{"compound": "paraelectric lithium niobate", "space_group": "No. 167", "system": "(11-20) in-plane biaxial strain of +1.5%", "method": "PBE0@PBE", "theoretical smallest direct gap [eV]": 5.121, "lab value": "unstrained LiNbO3 (R3c): smallest direct gap 4.3 eV (single crystal, 298 K, direct transition)"}
{"compound": "HfTiSe2Te2", "system": "sheet, +1% biaxial strain in its plane", "method": "DFT (PBE)", "mean distance to the nearest neighbour [Å]": 2.677, "height between the outermost atoms [Å]": 3.318, "shortest distance from Se to its first shell of neighbours [Å]": 2.583, "longest distance from Se to its first shell of neighbours [Å]": 2.653}
{"compound": "cubic SrHfO3", "space_group": "Pm-3m", "method": "DFT (PBEsol)", "lowest optical phonon at the zone centre (negative if imaginary) [cm⁻¹]": -47.44}
{"compound": "trigonal sulfur", "space_group": "No. 154", "method": "r2SCAN meta-GGA", "remark": "doubtful: it relaxed to a cell whose proportions differ from the given one's by over 8%; without LO-TO splitting", "highest zone-center phonon [cm⁻¹]": 493, "lab value": "S (orthorhombic S8, Fddd): highest zone-centre phonon 470 cm⁻¹ (powder, Raman)"}
{"compound": "PbZnSe2", "space_group": "P-6m2", "method": "DFT (PBEsol)", "remark": "doubtful: it includes the strain energy of another functional's geometry", "formation energy [eV per atom]": -0.4}
{"compound": "rhombohedral AlCdInO4", "space_group": "No. 160", "system": "at p = 7.5 GPa", "method": "HSEsol", "theoretical smallest direct gap [eV]": 2.701}
{"compound": "TaNbN2", "space_group": "Imm2", "system": "+1.5% biaxial strain in the (001) plane", "method": "DFT-LDA", "theoretical band gap [eV]": 0.4}
{"compound": "tetragonal MnCo2Ni", "space_group": "No. 123", "method": "optB88-vdW", "volume [Å³ per atom]": 11}
{"compound": "tetragonal GaBN2", "space_group": "No. 115", "method": "DFT (PBEsol)", "lowest optical phonon at the zone centre (negative if imaginary) [cm⁻¹]": 337.1}
{"compound": "monoclinic Li2ScTaSe4", "space_group": "No. 10", "method": "PET-OMAD-S (machine-learned potential)", "remark": "without LO-TO splitting", "highest zone-center phonon [cm⁻¹]": 335}
{"compound": "tetragonal CeCu2Ge2", "space_group": "No. 139", "method": "DFT (PBEsol)", "magnetic moment [μB per atom]": 0.1}
{"compound": "hexagonal zirconium monochloride", "space_group": "No. 186", "method": "PET-OMAD-S (machine-learned potential)", "remark": "doubtful: it includes the strain energy of another functional's geometry", "energy relative to the R-3m structure [meV/atom]": 395.1}